First-principles data

monoclinic Au2CdGeSeSTe2 (space group Cm) / MACE-MPA-0 (machine-learned potential) / formation energy from the elements -0.17 eV per atom
AlBN2 (space group P3m1), +1% biaxial strain in the (0001) plane, other dimensions held / HSEsol / calculated lowest direct band-gap energy E_dir 6.339 eV
hexagonal Hf2InN (space group P6_3/mmc), +3% isotropic strain within the (11-20) plane / PBEsol (remark: without LO-TO splitting) / highest optical phonon frequency at Γ 543 1/cm
rhombohedral WTiCN (space group R3m), under 7.5 GPa pressure / HSE06 / calculated bandgap energy 0.00 eV
orthorhombic Zr4Pd4Li3Ag (space group Imm2) / r2SCAN (remark: doubtful: the cell and its end members may not have kept one structure) / E_mix (ref. ZrPdAg and ZrPdLi, both I4mm) -11.71 meV per atom
orthorhombic ordered Mg0.25Zn0.75O (space group Amm2) / HSE06 / calculated bandgap energy 3.06 eV [observed: Mg0.25Zn0.75O (alloy, wurtzite, P63mc): band gap = 3.8 eV (film, 300 K, optical absorption)]
trigonal magnesium orthosilicate (space group P-3m1), biaxially strained by +1.5% in the (0001) plane, cell otherwise fixed / DSH / calculated bandgap energy 8.60 eV [observed: unstrained Mg2SiO4 (forsterite, Pnma): optical gap = 7.5 eV (single crystal, onset of absorption, possibly excitonic, band gap may be higher, optical transmission)]
monoclinic Cs2BaCd2Se4 (space group C2/m), +1.2% [100] uniaxial strain / PET-OMAD-S (machine-learned potential) / strain energy per atom 0.585 meV per atom / axial stress under uniaxial loading (tensile positive) 0.460 GPa
CdHfN2 (space group R-3m) / HSE06 (remark: doubtful) / mh* (harmonic average over directions) 0.559 m_e
Ir2Cu2Pt (space group C2/m) / PET-OMat-S (machine-learned potential) / Hill shear modulus 100.2 GPa / Hill Young's modulus EH 261.9 GPa / isotropic Poisson ratio (VRH) 0.307 / vL (polycrystal) 4.610 km/s / transverse elastic wave velocity in the polycrystal 2.433 km/s / Debye characteristic temperature from elastic data 337.1 K
OBr2 (space group I41/amd) / r2SCAN+D3(BJ) (remark: doubtful: two programs disagree under rVV10) / mean nearest-neighbour distance 1.882 Å / first-shell ⟨d⟩ at the Br site 1.882 Å
V4GaGe (space group P4/mmm) / WC / DOS within ~0.2 eV of EF 0.786 states/eV per atom
orthorhombic Rb2K2SeS (space group Pmn2_1) / r2SCAN / static k value 8.0
rutile-type zirconium dioxide / PBEsol (remark: without LO-TO splitting) / highest optical phonon frequency at Γ 768 1/cm [observed: ZrO2 (monoclinic, P21/c): highest zone-centre phonon = 757 cm⁻¹ (highest Raman-active mode, Raman spectroscopy)]
tetragonal ZrAuZn2 (space group P4/mmm) / PBEsol / Debye characteristic temperature from elastic data 260.7 K
Si3C (space group C2/m), +0.75% biaxial strain in the (001) plane / LDA / calculated bandgap energy 0.00 eV